Calculated properties

According to PBEsol, hafnium indium carbide (R-3m) has a softest optical mode frequency at q = 0 (negative if unstable) of 83.64 cm^-1.
At the LDA (VWN) level, hcp palladium (P6<sub>3</sub>/mmc) shows a DOS within ~0.2 eV of E<sub>F</sub> of 2.349 states/eV per atom and an avg. Fermi velocity v<sub>F</sub> of 2.548 10⁵ m/s.
According to HSE06, MoPbO<sub>4</sub> (P2<sub>1</sub>3) has a volume per atom of 17.6 Å³/atom. When MoPbO4 (I41/a) is measured, the volume is 14.88 Å³/atom (diffraction).
At the MACE-MPA-0 (machine-learned potential) level, Co2Al3 (P-3m1) shows an incompressibility of 136 GPa.
At the MACE-MPA-0 (machine-learned potential) level, Cu3Ir4Sn2 (P-3m1) (on the lattice of Cu3Ir4Ge2) (remark: without LO-TO splitting) shows an ω<sub>max</sub>(Γ) of 257 cm^-1.
At the r²SCAN level, Fr<sub>2</sub>TlInI<sub>6</sub> (Fm-3m) (remark: without LO-TO splitting) shows an ω<sub>max</sub>(Γ) of 127 cm^-1.
According to MACE-MPA-0 (machine-learned potential), Ta<sub>2</sub>NbSiC<sub>4</sub> (P3m1) has an enthalpy of formation of -0.01 eV/atom.
According to Stillinger-Weber (force field), ordered Cd<sub>0.2</sub>Hg<sub>0.6</sub>Zn<sub>0.2</sub>S (R3m) (under 1.5 GPa pressure) has a volume per atom of 23.4 Å³/atom.
According to r²SCAN, IrCu2Ga (P4/mmm) (remark: doubtful: differences from other cells or methods may come from unequal k-meshes, smearings or other settings; without LO-TO splitting) has an ω<sub>max</sub>(Γ) of 236 cm^-1.
According to LDA, Mn<sub>5</sub>Si (Cmmm) has a DOS within ~0.2 eV of E<sub>F</sub> of 1.273 states/eV per atom, a spin polarization near E<sub>F</sub> of 43.48 % and a largest local magnetic moment (spin contribution) of 2.123 μ_B.
At the r²SCAN level, Ca<sub>2</sub>AuSb (Fm-3m) shows a volume per atom of 26.4 Å³/atom.
At the SevenNet-0 (machine-learned potential) level, La2RhNiB2N2 (P-4m2) shows a Hill-averaged shear modulus G<sub>H</sub> of 41.37 GPa, a modulus of elasticity (Hill average) of 114.5 GPa, a C11 of 206.7 GPa, a C12 of 146.8 GPa, a C13 of 133.6 GPa and a C33 of 233.0 GPa.
According to r²SCAN, vacancy-ordered double perovskite cesium hexachlorotitanate has a mass density of 3.186 g/cc, a mean nearest-neighbor separation of 2.644 Å, an a of 10.31 Å and a Ti-site bond length averaged over the 6 nearest neighbours of 2.356 Å. In the lab, it shows a density of 3.28 g/cm³ (298 K) and a = 10.22 Å (K2PtCl6 type).
According to LDA, γ-indium monoselenide (R3m) has a computed smallest direct gap of 0.179 eV. As measured, it has a smallest direct gap of 1.35 eV (rhombohedral).
At the HSE06 level, W<sub>2</sub>AlC (P6<sub>3</sub>/mmc) (-0.75% biaxial strain parallel to (10-10)) shows a DOS within ~0.2 eV of E<sub>F</sub> of 0.395 states/eV per atom, an energy relative to the unstrained structure of 1.956 meV atom⁻¹ and an average of the two in-plane principal stresses (tension taken as positive) of -3.394 GPa.
At the rVV10 level, CAl<sub>4</sub>Cl<sub>6</sub>O (R3m) (remark: doubtful) shows a hole conductivity effective mass (directional harmonic mean) of 1.581 m0.
At the PBEsol level, Co2SnGe2 (P-3m1) shows a C33 of 325.1 GPa, a C44 of 51.39 GPa, a Hill-averaged Poisson ratio of 0.358, a longitudinal wave velocity of the polycrystalline aggregate of 4.803 km/s, a v<sub>t</sub> (polycrystal) of 2.257 km/s and a θ<sub>D</sub> from elastic constants of 306.6 K.
According to vdW-DF, AlRhF<sub>6</sub> (R-3) has a v<sub>t</sub> (polycrystal) of 3.177 km/s and a θ<sub>D</sub> from elastic constants of 458.7 K.
At the r²SCAN level, ZnInAlTe4 (I-4) shows a softest optical mode frequency at q = 0 (negative if unstable) of 57.31 cm^-1.
According to PBEsol, ordered ZnSn<sub>0.5</sub>Si<sub>0.5</sub>O<sub>3</sub> (R3) (+1.2% biaxial strain parallel to (11-20)) has a softest optical mode frequency at q = 0 (negative if unstable) of 103.7 cm^-1, a direction-averaged optical dielectric constant of 4.568 and a long-wavelength index of refraction (isotropic average) of 2.137.
According to PBEsol, Ti3Se (R-3c) has a DOS within ~0.2 eV of E<sub>F</sub> of 1.300 states/eV per atom, a C11 of 160.5 GPa, a C12 of 104.7 GPa, a C13 of 89.77 GPa, a C33 of 131.7 GPa and a C44 of 2.71 GPa.
At the GAM level, ordered MgS<sub>0.5</sub>Te<sub>0.5</sub> (P3m1) (under 2 GPa pressure) shows a volume per atom of 27.4 Å³/atom.
According to r²SCAN, Bi12SnO20 (I23) (-2.4% uniaxial strain along [111]) has a volume per atom of 16.2 Å³/atom.
At the PET-OMat-S (machine-learned potential) level, SnSiO<sub>3</sub> (R-3) shows a softest optical mode frequency at q = 0 (negative if unstable) of 105.0 cm^-1, a direction-averaged lattice contribution to the thermal conductivity at room temperature of 8.599 W/mK, a lattice thermal conductivity κ<sub>⊥</sub> (normal to c) at room temperature of 12.57 W/mK, a lattice thermal conductivity κ<sub>L</sub> along c at room temperature of 0.660 W/mK and a Tr(κ<sub>L</sub>)/3 at room temperature with zero isotopic mass variance of 8.806 W/mK.